Calculated properties

We ran GGA-PBEsol on BaMn2NP [Cmcm] (at 2.5 GPa) (remark: not the ground state) and found that its mean atomic volume is 14.2 Å^3/atom.
When HfSi2C3 [P3m1] (at 6 GPa) is calculated with r²SCAN, the mean atomic volume is 11.8 Å^3/atom.
We ran rev-vdW-DF2 on YOCl [Pmmn] and found that its mean atomic volume is 21.7 Å^3/atom. Experimentally, YOCl (P4/nmm) has a volume of 16.75 Å³/atom (diffraction).
We ran rVV10 on alpha-Bi2SeO5 (+4.5% biaxial strain in the (010) plane) and found that its mean atomic volume is 17.4 Å^3/atom. Experimentally, unstrained Bi2SeO5 (Aem2) has a volume of 15.91 Å³/atom (293 K, diffraction).
We ran PET-MAD-S 1.6+D3(BJ) (machine-learned potential) on Se2O [C2] and found that its mean atomic volume is 20.2 Å^3/atom.
We ran SG4 on ordered In0.25Ga0.75P0.5Sb0.5 [Cmm2] and found that its mean atomic volume is 25.3 Å^3/atom.
When CoIn [Pm-3m] is calculated with MS2, the mean atomic volume is 14.9 Å^3/atom.
We ran AM05 on NiAs-type platinum monobismuthide and found that its mean atomic volume is 22.6 Å^3/atom. Experimentally, it has a volume of 22.13 Å³/atom (diffraction).